Calculated properties

We ran r2SCAN on Cd3IrO6 (R-3c) and found that its maximum local moment m_max is 1.12 μ_B, its spontaneous magnetization is 0.00 T and its energetic preference for ferromagnetism over the lowest-lying alternative ordering is -63 meV per magnetic atom.
We ran r2SCAN+rVV10 on SnMo2O5 (P21/c) and found that its net magnetization is 0.0 Bohr magnetons per atom.
We ran r2SCAN+U on LaLuV2O6 (P21) and found that its mean atomic volume is 12 Å^3/atom.
When AlInCuTe4 (#164) is calculated with r2SCAN+rVV10, the formation energy from the elements is -0.3 eV per atom.
We ran r2SCAN on Rh4O3 (#141) and found that its formation energy from the elements is -0.4 eV per atom.
We ran MS2 on Pt6HfSc (#166) and found that its mean atomic volume is 16 Å^3/atom.
We ran r2SCAN+U on AlNiO2 (#11) and found that its modulus of rigidity is 91 GPa and its Young's modulus is 232 GPa.
We ran PBEsol on ZnCo2Tc (#139) and found that its formation energy from the elements is 0.1 eV per atom.
When MgB2C6 (#14) is calculated with the RPA on formation and cohesion (on r2SCAN's orbitals), the RPA formation energy is -0.09 eV per atom and the RPA cohesive energy is 6.22 eV per atom.
When BaAlSn3 (Cm) is calculated with r2SCAN, the theoretical density is 5.55 g/cm³, the E_compound − E_competing phases is 3 meV per atom, the cohesive energy is 3.50 eV per atom and the density of states at the Fermi energy is 0.11 per eV per atom.
When Ca2Os2O7 (P3121) is calculated with HSE06, the computed direct gap E_g^dir is 0.95 eV. Experimentally, Ca2Os2O7 (Imma) has an optical gap of 0.24 eV (roughly, a direct gap, at 20 K, by linear extrapolation of optical conductivity, on a polycrystal).
When Ru2NdO5 (#62) is calculated with HSE06 (remark: 4f moments left out), the maximum local moment m_max is 1.02 μ_B, the spontaneous magnetization is 0.00 T and the energetic preference for ferromagnetism over the lowest-lying alternative ordering is -7 meV per magnetic atom.